DFT results

formula & symmetry & system & theory & result & lab value \\
\hline
orthorhombic lanthanum tantalate & - & - & hybrid DFT (HSE06) & calculated lowest direct bandgap 5.02 eV; calculated band gap in the presence of spin-orbit coupling 4.89 eV & - \\
AuCl & Cmme & carriers: holes & a model fitted to full electron-phonon transport (PBEsol, on bands fitted to HSE06's, with spin-orbit coupling) & maximum p-type power factor (direction-averaged, from a model fitted to full matrix elements) 19 μW/(cm K²) & - \\
Hf$_{3}$Zr$_{3}$RuBi$_{2}$ & No. 189 & - & DFT (r2SCAN) & V/N 22 Å³ per atom & - \\
neodymium oxytungstate & No. 19 & - & DFT (r2SCAN) & V/N 14 Å³ per atom & Nd2WO6 (C2/c): volume = 13.86 Å³/atom (diffraction) \\
thallium(I) hydroxide & No. 164 & - & vdW-DF-cx & enthalpy of formation -0.8 eV per atom & TlOH (phase not stated): formation enthalpy = -238.9 kJ/mol (298 K) \\
CaTc$_{2}$Si$_{2}$ & No. 139 & - & linear response in r2SCAN & e-ph coupling parameter λ from the r²SCAN meta-GGA 0.96 & - \\
Ta$_{4}$SiP & No. 124 & - & DFT (r2SCAN) & net magnetic moment μ 0.0 μ_B/atom & - \\
RhTeBr & No. 62 & - & a learned potential, at 300 K with vibrations, on a structure that the potential relaxed and DFT didn't & vibrationally corrected equilibrium volume at 300 K (machine learning interatomic potential) 23.83 Å³ per atom & - \\